First-principles data

At the HSE06 level, orthorhombic CaMg3Te4 [Pmn21] shows a calculated min. direct gap of 3.25 eV, a calculated electronic band gap E_g with SOC included of 3.01 eV, a crystal density of 3.57 g cm⁻³ and an energy above the convex hull of competing phases of 72 meV per atom.

According to r2SCAN, rhombohedral Na5Pu3O12 [R-3] has a maximum atomic magnetic moment μ_max of 1.77 μB and a volume magnetization μ_0M of 0.21 T.

According to r2SCAN+U+rVV10, orthorhombic K2Co2HCl5 [Pmm2] has an atomic volume of 20.5 Å³ per atom.

At the r2SCAN+rVV10 level, orthorhombic YZnInTe3 [Cmcm] shows a first-step mass loss due to Te release of 9.8 %.

At the HSE06 level, rhombohedral Y4MgO4Se3 [R-3m] shows a calculated min. direct gap of 3.35 eV.

At the r2SCAN level, KMgBrCl2 [P4/mmm] shows a ΔE_f of -2.06 eV per atom.

At the HSE06 level, lithium azide (LiN3) [C2/m] shows an atomic volume of 11.0 Å³ per atom.

According to PBEsol+DMFT at 600 K with a fixed double counting, paramagnetic, Fe7Pt2Ga [Cmmm] (double counting: fixed, kelvin: 600) has a DMFT gap in the paramagnetic phase of 0.0 eV, a largest PM-state long-lived site magnetic moment along one axis calculated with DMFT of 2.4 μB and a maximum root-mean-square z component of the instantaneous local moment in DMFT of 2.72 μB.

At the r2SCAN level, hexagonal HfIrPtSn [P63/mmc] shows an atomic volume of 18.1 Å³ per atom.

According to r2SCAN, orthorhombic YNiC2 [Amm2] has a net magnetization of 0.00 μB per atom.

At the HSE06 level, hexagonal Tl3AsO3 [P63] shows an atomic volume of 25.9 Å³ per atom.

At the HSE06 level, orthorhombic Mg3Al2P4 [I222] shows a calculated band-gap energy of 2.36 eV.

At the r2SCAN level, hexagonal Nb2SiB2 [P63/mmc] (spin polarisation off) shows a shear modulus of 141 GPa and a Young's modulus of 352 GPa.

At the r2SCAN+U level, hexagonal LiMnF3 [P6322] shows a crystal density of 3.64 g cm⁻³ and an energy above the convex hull of competing phases of 19 meV per atom.

At the PBEsol+DMFT at 600 K with a fixed double counting, paramagnetic level, cubic MgNi3 [Pm-3m] (double counting: fixed, kelvin: 600) shows a DMFT gap in the paramagnetic phase of 0.0 eV, a mass renormalisation factor within DMFT of 1.8, an electronic specific heat coefficient γ per formula unit from dynamical mean-field theory of 34.7 mJ/(mol K²), a largest PM-state long-lived site magnetic moment along one axis calculated with DMFT of 0.2 μB and a maximum root-mean-square z component of the instantaneous local moment in DMFT of 0.97 μB.

At the a learned potential, which relaxed it where DFT didn't level, orthorhombic YO2H [Pca21] shows a relaxed volume (MLIP only) of 10.60 Å³ per atom, a MLIP formation energy of the MLIP-relaxed structure of -2.948 eV per atom and an E_hull (ML potential only, no DFT relaxation) of 18 meV per atom.

At the r2SCAN+D4 level, triclinic NH2S2Cl3 [P1] shows a net magnetization of 0.00 μB per atom.

According to PBEsol, LuCrB4 [Cmmm] has a crystal density of 8.18 g cm⁻³ and a DOS at the Fermi level of 0.07 per eV per atom.

According to r2SCAN, Sc4Zr3O12 [R3] has a bulk modulus of 199 GPa.

At the r2SCAN level, Eu2VO4 [I4/mmm] shows a ΔE_f of -3.13 eV per atom.

According to the RPA on the volume (on PBEsol's orbitals), tetragonal Cs2PdI2Br4 [I4/mmm] has a V_RPA of 35.81 Å³ per atom. When Cs2PdI2Br4 (I4/mmm) is measured, the volume is 36.38 Å³/atom (diffraction).

At the r2SCAN level, monoclinic YBO3 [Cm] (spin polarisation off) shows a bulk modulus of 162 GPa. In the lab, YBO3 (monoclinic pseudo-vaterite, C2/c) shows a bulk modulus of 164 GPa (high-pressure powder XRD).

According to PBEsol, trigonal La2Ni5H8 [P321] has a crystal density of 6.50 g cm⁻³ and a DOS at the Fermi level of 0.30 per eV per atom.

According to r2SCAN, hexagonal LuNi3Sn2 [P-62m] has an atomic volume of 16.9 Å³ per atom.

At the r2SCAN level, tetragonal Tb2NiN2 [I4/mmm] shows a ΔE_f of -1.49 eV per atom.

At the r2SCAN+rVV10 level, orthorhombic PdBr2Cl [Immm] shows a net magnetization of 0.00 μB per atom.

At the r2SCAN+rVV10 level, rhombohedral Rb2NdScSe4 [R3m] shows a crystal density of 4.70 g cm⁻³ and an energy above the convex hull of competing phases of 36 meV per atom.

According to r2SCAN+rVV10, triclinic ordered Ga2Se0.5S2.5 [P1] has a net magnetization of 0.00 μB per atom.

At the r2SCAN+rVV10 level, TiFe2BeP [P4/nmm] shows a crystal density of 5.71 g cm⁻³, an energy above the convex hull of competing phases of 65 meV per atom, an energy of cohesion of 5.05 eV per atom and a DOS at the Fermi level of 0.52 per eV per atom.

According to r2SCAN, orthorhombic K2NaInP2 [Ibam] has a ΔE_f of -0.59 eV per atom.

According to HSE06, RbReCl4 [Cmcm] has a calculated band-gap energy of 1.64 eV.

According to PBE, NbRh2Zn [Fm-3m] has a net magnetization of 0.00 μB per atom.